We ran r²SCAN on InGa5Bi6 [P3m1] (remark: without LO-TO splitting) and found that its maximum zone-center phonon frequency (no LO-TO splitting) is 186 cm⁻¹.

We ran PBEsol on F4S3SeZn4 [P1, triclinic] (remark: without LO-TO splitting) and found that its maximum zone-center phonon frequency (no LO-TO splitting) is 505 cm⁻¹.

We ran PBEsol on NbMo2Pt [Ama2] (remark: without LO-TO splitting) and found that its maximum zone-center phonon frequency (no LO-TO splitting) is 295 cm⁻¹.

We ran PBEsol on niobium diarsenide [C2/m, monoclinic] ((100)-plane biaxial strain: +1.5%) (remark: without LO-TO splitting) and found that its maximum zone-center phonon frequency (no LO-TO splitting) is 287 cm⁻¹. In experiments on unstrained NbAs2 (monoclinic, C2/m), the highest zone-centre phonon is 300 cm⁻¹ (single crystal, 10 K, polarized Raman scattering).

When D022 TaAl3 [I4/mmm] is calculated with PBEsol (remark: without LO-TO splitting), the maximum zone-center phonon frequency (no LO-TO splitting) is 360 cm⁻¹.

When Ba2CaRuSe6 [I4/m] is calculated with r²SCAN (remark: without LO-TO splitting), the maximum zone-center phonon frequency (no LO-TO splitting) is 252 cm⁻¹.

When Al2LiLu3 [P4/mmm, tetragonal] is calculated with PET-MAD-S 1.6 (machine-learned potential) (remark: without LO-TO splitting), the maximum zone-center phonon frequency (no LO-TO splitting) is 333 cm⁻¹.

When AlS3Si [P-31m, trigonal] is calculated with rev-vdW-DF2 (remark: without LO-TO splitting), the maximum zone-center phonon frequency (no LO-TO splitting) is 605 cm⁻¹.

When NiPt [Pm-3m, cubic] is calculated with r²SCAN (remark: without LO-TO splitting), the maximum zone-center phonon frequency (no LO-TO splitting) is 214 cm⁻¹.

When Ba2ZnPb [Fm-3m] is calculated with r²SCAN (remark: without LO-TO splitting), the maximum zone-center phonon frequency (no LO-TO splitting) is 83 cm⁻¹.

When HgZnTe2 [I-42d] (at 4.5 GPa) is calculated with r²SCAN (remark: without LO-TO splitting), the maximum zone-center phonon frequency (no LO-TO splitting) is 210 cm⁻¹.

We ran PBEsol on CdSeTeZn [Cc, monoclinic] (remark: without LO-TO splitting) and found that its maximum zone-center phonon frequency (no LO-TO splitting) is 210 cm⁻¹.

When Y4AgAl3 [Pmmm] is calculated with PBEsol (remark: without LO-TO splitting), the maximum zone-center phonon frequency (no LO-TO splitting) is 271 cm⁻¹.

When NaLa2CsTe4 [P2/m] is calculated with MACE-MPA-0 (machine-learned potential) (remark: without LO-TO splitting), the maximum zone-center phonon frequency (no LO-TO splitting) is 142 cm⁻¹.

We ran PBEsol on GaLi3 [Fm-3m, cubic] (remark: without LO-TO splitting) and found that its maximum zone-center phonon frequency (no LO-TO splitting) is 388 cm⁻¹.

We ran PBEsol on Be3CdS3Se [Pmm2, orthorhombic] (under uniaxial strain of +3% in the [100] direction, other dimensions fixed) (remark: without LO-TO splitting) and found that its maximum zone-center phonon frequency (no LO-TO splitting) is 591 cm⁻¹.